According to mBJ, Al2PAs [P3m1] (under +1.2% shear between [1-100] and [0001]) (remark: doubtful) has a me* of 0.35 m0. At the r²SCAN level, TiHfSr2O6 [Amm2] (-0.75% (001) biaxial strain) shows a volume per atom of 13 Å3/atom. According to PBE, zircon-type bismuth orthovanadate (+2.4% strain along [110], no Poisson relaxation) has an average nearest-neighbour interatomic distance of 1.855 Å, a shortest V–neighbor distance in the first coordination shell of 1.734 Å and a maximum first-shell bond length around vanadium of 1.734 Å. At the PBE level, GaInPSb [Pmm2] shows a volume per atom of 28 Å3/atom. According to PBEsol0, InZnScO4 [R3m] (+1.5% (0001) biaxial strain) has a calculated E_gap of 4.0 eV. At the PBE level, a sheet of NbSSe (+2% in-plane biaxial strain) (remark: without LO-TO splitting) shows a highest optical phonon frequency at Γ of 344 cm^-1. At the rSCAN level, Mo2RuSi6 [P-3m1] (under 6 GPa) shows a D(E) averaged from about 0.2 eV below to about 0.2 eV above EF of 0.496 states/eV per atom. According to r²SCAN, orthorhombic perovskite barium lead oxide (-1% [100] uniaxial strain) has a volume per atom of 16 Å3/atom. Experimentally, unstrained BaPbO3 (Imma) has a volume of 15.44 Å³/atom (diffraction). At the PBE level, SnMgH3 [Cmcm] (under 6 GPa) shows a D(E) averaged from about 0.2 eV below to about 0.2 eV above EF of 0.162 states/eV per atom. At the PBEsol level, In3Sb [Pmm2] (-1.2% (100) biaxial strain) shows an average in-plane normal stress (+ tensile, − compressive) of -1.073 GPa. At the PBEsol level, BaMo6S8 [R-3] (-1% biaxial strain in the (0001) plane) shows a volume per atom of 19 Å3/atom. When unstrained BaMo6S8 (R-3) is measured, the volume is 19.54 Å³/atom (177 K, diffraction). At the PET-OMat-S (machine-learned potential) level, Mo2WNb2 [I4/mmm] (-3% [100] uniaxial strain) shows a volume per atom of 17 Å3/atom. At the revPBE level, B2 ruthenium monoaluminide shows an E_f of -0.6 eV per atom. When RuAl (Pm-3m) is measured, the formation enthalpy is -120 kJ/mol, or -0.64 eV/atom. At the PBE+D3(BJ) level, PtZrS2Se2 [P3m1] shows an E_f of -1.0 eV per atom. According to r²SCAN, Sn2BiNaO6 [P4mm] (under 3 GPa) has a harmonic mean of the directional hole effective masses of 1.839 m0. At the MACE-MPA-0+D3(BJ) (machine-learned potential) level, WSTe [P-6m2] (+3.6% uniaxial strain along [11-20]) shows a strain energy Es of 11.26 meV/atom and an axial stress under uniaxial loading (tensile positive) of 4.648 GPa. According to PBEsol, mu-Co6Nb7 (-0.5% [0001] uniaxial strain) has a volume per atom of 14 Å3/atom. At the PBEsol level, Ni3PtGe4 [P4/mmm] (under 10 GPa) shows a D(E) averaged from about 0.2 eV below to about 0.2 eV above EF of 0.473 states/eV per atom. At the PBEsol level, InAlS3 [P63/mmc] (+1% uniaxial strain along [11-20], other dimensions held) (remark: doubtful) shows a direction-averaged optical dielectric constant of 7.707 and a polarization-averaged long-wavelength refractive index of 2.776. At the BLYP level, cubic perovskite potassium bismuthate shows a lowest optical phonon frequency at Γ (imaginary shown as negative) of -55.51 cm^-1. At the SevenNet-l3i5+D3(BJ) (machine-learned potential) level, SnHfS4 [P2/m] shows a volume per atom of 22 Å3/atom. According to PBE, Al3W2 [Fmmm] has a lowest optical phonon frequency at Γ (imaginary shown as negative) of -37.77 cm^-1. At the PBE+D3(BJ) level, B2NP [P3m1] (under 6 GPa) shows a volume per atom of 9 Å3/atom. At the LDA level, ScB3N4 [P-6m2] shows an E_f of -0.1 eV per atom.